Calculated properties

Formula, Symmetry, Case, measured, Method, Remark, Result
tetragonal BaAg2Te2, I4/mmm, -, -, PET-OMat-S+D3(BJ) (machine-learned potential), -, V/N 28.3 Å3/atom
CrB-type YCo, Cmcm, -, -, SevenNet-l3i5 (machine-learned potential), without LO-TO splitting, ω_max(Γ) 178 cm⁻¹
trigonal VSi4C5, P3m1, -, -, r²SCAN, -, magnetization M 0.10 μB/atom
trigonal LiTlS, P3m1, -, -, GGA-PBEsol, -, minimum optical phonon frequency ω_min at the Γ point (imaginary modes negative) 108.4 cm⁻¹; ⟨ε_∞⟩ 7.450; mean long-wavelength refractive index 2.729
rhombohedral Bi6WO12, R-3, [1-100]–[11-20] shear strain: +4.5%, -, GGA-PBEsol, without LO-TO splitting, ω_max(Γ) 784 cm⁻¹
trigonal HfSnSe2Te2, P-3m1, -, -, rVV10, -, V/N 30.0 Å3/atom
rhombohedral Mg4SnSe2Te3, R3m, (0001)-plane biaxial strain: -2%, -, r²SCAN, -, minimum optical phonon frequency ω_min at the Γ point (imaginary modes negative) 47.43 cm⁻¹
TaHfWMo, P4mm, -, -, r²SCAN, -, basal-plane ρλ 5.262 10⁻¹⁶ Ω m²; ρλ figure of merit for c-axis transport 6.127 10⁻¹⁶ Ω m²
Nb2BP, P63/mmc, -, -, HSE, -, "elastic modulus C33 435.1 GPa; elastic modulus C44 219.6 GPa; VRH Poisson's ratio 0.222; speed of sound (longitudinal, polycrystalline) 7.970 km/s; v_t (polycrystal) 4.763 km/s; Debye temperature derived from elastic moduli 652.4 K"
trigonal Sn2S2SeTe, P3m1, -, -, HSE, -, calculated E_g 0.00 eV
Li6YLuP4, C2/m, -, -, PET-OMAD-S (machine-learned potential), -, "Voigt–Reuss–Hill shear modulus 50.19 GPa; Young's modulus (Voigt–Reuss–Hill average) 118.5 GPa; VRH Poisson's ratio 0.180; speed of sound (longitudinal, polycrystalline) 5.769 km/s; v_t (polycrystal) 3.603 km/s; Debye temperature derived from elastic moduli 475.3 K"
hexagonal Sr2Al3Ge, P-6m2, -, -, GGA-PBEsol, -, ΔH_f -0.33 eV per atom
tetragonal CaMgPd2Zn, I-4m2, -, -, PET-MAD-S 1.6 (machine-learned potential), -, V/N 19.5 Å3/atom
monoclinic Be2Zn3CdSe2Te4, C2, -, -, GGA-PBEsol, -, calculated direct band gap 1.256 eV
rhombohedral GaBP2, R3m, uniaxial strain ∥ [1-100]: +3%, -, HSE06+D3(BJ), -, calculated E_g 1.04 eV
rhombohedral Pb4STe3, R-3m, -, -, GGA-PBEsol, -, V/N 31.3 Å3/atom
trigonal W2CrSe4Te2, P3m1, uniaxial strain ∥ [0001]: -1.2%, -, rVV10, not the ground state; doubtful; without LO-TO splitting, ω_max(Γ) 325 cm⁻¹
Cr4Mg, P-1, -, -, SCAN, -, average DOS within approximately ±0.4 eV of the Fermi level 0.858 states/eV per atom
tetragonal Sc2HfVO, P4/mmm, at the lattice parameters of Sc2HfNbO, -, r2SCAN+SOC, -, average DOS within approximately ±0.2 eV of the Fermi level 0.750 states/eV per atom; largest single-site spin moment (m_max) 2.041 Bohr magnetons; largest absolute orbital contribution to an atom's magnetic moment 0.097 Bohr magnetons
orthorhombic CuAlSiO4, Imma, -, -, r²SCAN, -, effective mass of electrons 0.39 mₑ
triclinic CsRbSb2STe3, P1, -, -, r²SCAN, -, calculated density 4.211 g cm⁻³; average nearest-neighbor distance 2.856 angstrom; a 6.853 angstrom; b lattice parameter 7.277 angstrom; lattice constant c 7.611 angstrom; average distance between Rb and its 2 nearest neighbours 3.513 angstrom
MgAg2GeS4, I-4, -, -, BEEF-vdW, doubtful, hole effective mass m_h* harmonically averaged over directions 0.773 mₑ
kesterite-type CZTSe, -, (001)-plane biaxial strain: -2%, "unstrained Cu2ZnSnSe4 (I-4): highest zone-centre phonon = 236 cm⁻¹ (powder, Raman)", r²SCAN, without LO-TO splitting, ω_max(Γ) 232 cm⁻¹
PbGeSTe, Cm, -, -, vdW-DF3-opt2, -, ΔH_f -0.35 eV per atom
monoclinic Sr2Ge4Te5S, C2/m, -, -, optB88-vdW, -, V/N 30.2 Å3/atom
monoclinic BaZnH2O2At2, Cm, -, -, GGA-PBEsol, -, calculated direct band gap 2.291 eV
hexagonal InYO2, P63/mmc, at the lattice parameters of InBiO2, -, SevenNet-0 (machine-learned potential), without LO-TO splitting, ω_max(Γ) 411 cm⁻¹
cubic Pt7Ag, Fm-3m, at the lattice parameters of Pt7Ni, -, DFT-LDA, doubtful, average DOS within approximately ±0.2 eV of the Fermi level 1.288 states/eV per atom
Mo3S2Se2Te2, P3m1, -, -, vdW-DF-cx, -, calculated E_g 0.00 eV
rhombohedral lead hafnate, R-3, -, -, GGA-PBEsol, doubtful, lattice constant c 18.78 angstrom
triclinic Au4Sn3GeAs4, P1, -, -, SevenNet-l3i5 (machine-learned potential), -, V/N 25.9 Å3/atom
Sc3OsRuAu, I4/mmm, -, -, GGA-PBEsol, -, V/N 16.8 Å3/atom